Sr2(O2)F2 (C2/m, #12) by r2SCAN meta-GGA -> mean atomic volume 15.5 Å³ per atom
LiBaPO4 (P31c, #159), free holes by r²SCAN+SOC -> thermoelectric power (TEP) at 900 K with doping of 1e+18 per cubic centimetre 829 μV/K, thermoelectric power (TEP) at 900 K with doping of 1e+19 per cubic centimetre 630 μV/K, thermoelectric power (TEP) at 900 K with doping of 1e+20 per cubic centimetre 432 μV/K, thermoelectric power (TEP) at 900 K with doping of 1e+21 per cubic centimetre 237 μV/K
γ-Zn3(PO4)2 by r2SCAN meta-GGA -> frequency of the most intense IR-active phonon 1024 cm-1, highest infrared intensity among the vibrational modes 1711 km/mol, total infrared absorption intensity 8214 km/mol, highest polar LO phonon frequency 1167 cm-1
Sr2SbH (P4/nmm, #129), evaluated at temperature T = 600 K by r²SCAN+rVV10 -> frequency below which phonons contribute 50% of κ_L 65 cm-1, frequency below which phonons contribute 90% of κ_L 127 cm-1
KTaO3 (Pm-3m) by r2SCAN meta-GGA (remark: has imaginary modes; without LO-TO splitting) -> top zone-centre optical mode 531 cm-1 [measured: highest zone-centre phonon = 543 cm⁻¹ (powder, 300 K, infrared reflectivity)]
PrTaO4 (P21/c) by r2SCAN meta-GGA -> highest polar LO phonon frequency 844 cm-1
Cu6TaNbS8 (P-4m2, #115) by r2SCAN meta-GGA (remark: without LO-TO splitting) -> top zone-centre optical mode 436 cm-1
KSi2BO6 (P2_12_12_1, #19) by r2SCAN meta-GGA -> ε_∞ 2.45, ionic contribution to the dielectric constant 3.20, refractive index n 1.57, n_max − n_min 0.001, R (below E_g) 0.049, electronic polarizability 9.53 Å³ per formula unit [measured: refractive index = 1.561 (at 589 nm, least principal value, immersion)]
monoclinic FeAsO4, evaluated at temperature T = 600 K by r²SCAN+U -> lattice thermal conductivity κ_L of an individual 100 nm crystallite along the a axis 2.0 W m-1 K-1, lattice contribution to the thermal conductivity along b within one grain of size 100 nm 1.8 W m-1 K-1, phonon thermal conductivity in the c direction inside one 100 nm grain 2.5 W m-1 K-1
V2O5 (C2/m, #12) by r2SCAN meta-GGA -> energy above hull (E_hull) 13 meV/atom, E_coh per atom 5.83 eV/atom, density ρ 3.38 g/cm^3 [measured: V2O5 (Pmmn): cohesive energy = 5.6292 eV per atom (0 K), density = 3.36 g/cm³ (293 K)]
BaPtSi (P2_13, #198), free holes by r²SCAN+SOC (remark: The undoped crystal's own electrons and holes change the coefficient by 10 μV/K or more up to 10²¹ per cm³ at 300 K, up to 10²¹ at 600 K and up to 10²¹ at 900 K, and the second set's often at heavier doping and lower temperature too. Those values hang on the overlap, and on giving electrons and holes the same relaxation time. HSE06 gives these bands no gap) -> thermoelectric power (TEP) at 600 K with doping of 1e+18 per cubic centimetre 10 μV/K, thermoelectric power (TEP) at 600 K with doping of 1e+19 per cubic centimetre 10 μV/K, thermoelectric power (TEP) at 600 K with doping of 1e+20 per cubic centimetre 10 μV/K, thermoelectric power (TEP) at 600 K with doping of 1e+21 per cubic centimetre 12 μV/K
Zn2Al2S5 (P2_1, #4) by HSE06 hybrid DFT -> ε_∞ 4.69, refractive index n 2.16, n_max − n_min 0.019, R (below E_g) 0.135, electronic polarizability 24.6 Å³ per formula unit
KAuSe (Cmcm, #63), free holes by r²SCAN+SOC -> thermoelectric power (TEP) at 600 K with doping of 1e+18 per cubic centimetre 635 μV/K, thermoelectric power (TEP) at 600 K with doping of 1e+19 per cubic centimetre 438 μV/K, thermoelectric power (TEP) at 600 K with doping of 1e+20 per cubic centimetre 255 μV/K, thermoelectric power (TEP) at 600 K with doping of 1e+21 per cubic centimetre 123 μV/K
TlAlO2 (Fd-3m), electrons by r²SCAN+SOC -> thermoelectric power (TEP) at room temperature with doping of 1e+18 per cubic centimetre -392 μV/K, thermoelectric power (TEP) at room temperature with doping of 1e+19 per cubic centimetre -203 μV/K, thermoelectric power (TEP) at room temperature with doping of 1e+20 per cubic centimetre -66 μV/K, thermoelectric power (TEP) at room temperature with doping of 1e+21 per cubic centimetre -85 μV/K
K2Cu2GeS4 (P2/c) by r²SCAN+SOC -> relaxation-time-normalized electrical conductivity of the undoped crystal at 900 K 0.00026 ×10¹⁸ per Ω m s
Cu2MoSe4 (P-42m, #111) by r²SCAN+rVV10 (remark: without LO-TO splitting) -> top zone-centre optical mode 340 cm-1
Ba3P4 (Fdd2, #43) by HSE06+SOC -> undoped electrical conductivity over relaxation time along the a axis at 600 K 0.00013 ×10¹⁸ per Ω m s, undoped electrical conductivity over relaxation time along the a axis at 900 K 0.0085 ×10¹⁸ per Ω m s, σ_b/τ (undoped, 600 K) 0.00012 ×10¹⁸ per Ω m s, σ_b/τ (undoped, 900 K) 0.0093 ×10¹⁸ per Ω m s, undoped conductivity σ along lattice vector c divided by scattering time τ at 600 K 0.00010 ×10¹⁸ per Ω m s, undoped conductivity σ along lattice vector c divided by scattering time τ at 900 K 0.0081 ×10¹⁸ per Ω m s
SnGe3Te4 (Pmn2_1, #31) by r²SCAN+rVV10 -> mean atomic volume 28.5 Å³ per atom
Mg3WO6 (P2_1/c, #14) by r2SCAN meta-GGA (remark: has imaginary modes) -> most negative vibrational frequency of the lattice -64 cm-1, highest phonon frequency ω_max 851 cm-1
K2Cu2ThS4 (C2/m, #12), evaluated at temperature T = 300 K by r2SCAN meta-GGA -> lattice thermal conductivity κ_L of an individual 100 nm crystallite along the a axis 1.3 W m-1 K-1, lattice contribution to the thermal conductivity along b within one grain of size 100 nm 1.8 W m-1 K-1, phonon thermal conductivity in the c direction inside one 100 nm grain 0.72 W m-1 K-1
Sr3TeS2 (P-3m1, #164) by r²SCAN+SOC -> n_i(900 K) 2.3e+15 cm^-3
Ag2GeS3 (Imm2, #44), conduction electrons by r²SCAN+SOC (remark: The undoped crystal's own electrons and holes change the coefficient by 10 μV/K or more up to 10¹⁸ per cm³ at 300 K, up to 10¹⁹ at 600 K and up to 10¹⁹ at 900 K, and the second set's often at heavier doping and lower temperature too. Those values hang on the gap, and on giving electrons and holes the same relaxation time. r2SCAN usually makes a gap too narrow. HSE06 gives these bands a gap of 0.80 eV) -> thermoelectric power (TEP) at 600 K with doping of 1e+18 per cubic centimetre -120 μV/K, thermoelectric power (TEP) at 600 K with doping of 1e+19 per cubic centimetre -154 μV/K, thermoelectric power (TEP) at 600 K with doping of 1e+20 per cubic centimetre -120 μV/K
La2MoO6 (I-42m, #121) by r2SCAN meta-GGA -> nearest-neighbour bond length d(Mo–O) 1.76 Å, nearest-neighbour bond length d(La–O) 2.43 Å
Li2CaSiO4 (I-42m, #121) by r2SCAN meta-GGA -> highest phonon frequency ω_max 1003 cm-1, highest zone-centre LO frequency 1003 cm-1, average phonon frequency ⟨ω⟩ 447 cm-1, equivalent Debye temperature for the first phonon frequency moment 858 K, widest gap in the phonon density of states 198 cm-1, energy of zero-point lattice vibrations 83.2 meV/atom